[DFT-PBEsol] Hf8CuRuRh2 (I4/mmm, tetragonal) (remark: without LO-TO splitting): top zone-centre optical mode = 178 1/cm
[DFT-HSE06] In7PAs6 (R3m, rhombohedral), under an applied pressure of 8 GPa: calculated band gap = 1.11 eV
[HISS] LaAgZn2Al (Imm2, orthorhombic): calculated band gap = 0.00 eV
[DFT-r2SCAN] In2TeS5 (P1, triclinic): b lattice parameter = 6.743 Å, c-axis length = 6.820 Å, ρ = 3.707 g/cm^3, average nearest-neighbor distance = 2.419 Å, In–neighbour distance averaged over the 4 closest atoms = 2.514 Å
[DFT-r2SCAN] Mg2LaNbO6 (R3): lowest ω_opt(Γ) (< 0 if imaginary) = 113.2 1/cm, relative permittivity εr (electronic contribution, averaged over directions) = 4.189, polarization-averaged long-wavelength refractive index = 2.047, birefringence Δn (ne − no) = -0.094
[rSCAN] MoV2N (P4/nmm, tetragonal) (remark: doubtful: it includes the strain energy of another functional's geometry): formation energy = -0.45 eV/atom
[MACE-MPA-0 (machine-learned potential)] A15 Nb3Rh, biaxially strained by +2% in the (111) plane: atomic volume = 17.6 Å3/atom; vs measured: unstrained Nb3Rh (Pm-3n): volume = 16.73 Å³/atom (diffraction)
[DFT-PBEsol] Mg2Sc2MoWO8 (C2/m, monoclinic), under an applied pressure of 10 GPa (remark: not the ground state; without LO-TO splitting): top zone-centre optical mode = 714 1/cm
[DFT-r2SCAN] ZrRu4Al3 (P4/mmm): e-ph resistivity at 300 K (I ∥ ab) = 15.28 μΩ·cm, 300 K lattice-scattering resistivity along c = 15.13 μΩ·cm, electron-phonon coupling constant λ = 0.344, 300 K electron mean free path = 6.678 nm
[DFT-PBEsol] Mo5Pt (Cmmm, orthorhombic): atomic volume = 15.3 Å3/atom
[HSE06+D3(BJ)] HfVBr6 (P-31m): bulk modulus K = 16 GPa
[DFT-r2SCAN] HfV2N (P4/nmm, tetragonal): ρ = 9.590 g/cm^3, average nearest-neighbor distance = 2.214 Å, a-axis lattice constant = 3.173 Å, c-axis length = 10.13 Å, mean distance between the V site and its first-shell neighbors = 2.563 Å
[DFT (LDA)] Li2TlSbO4 (I-42m): CBM effective mass = 0.94 m0
[DFT-r2SCAN] Pt6Ge2S (P-62m): formation energy = -0.14 eV/atom
[vdW-DF2] SrZn5 (P6/mmm, hexagonal): atomic volume = 21.7 Å3/atom; vs measured: SrZn5 (Pnma): volume = 19.59 Å³/atom (diffraction)
[DFT-r2SCAN] MgAg2 (C2/c): DOS within ~0.2 eV of EF = 0.262 states/eV per atom, free-carrier plasma energy averaged over all directions = 7.435 eV, directionally averaged resistivity–mean free path product = 11.30 10⁻¹⁶ Ω m²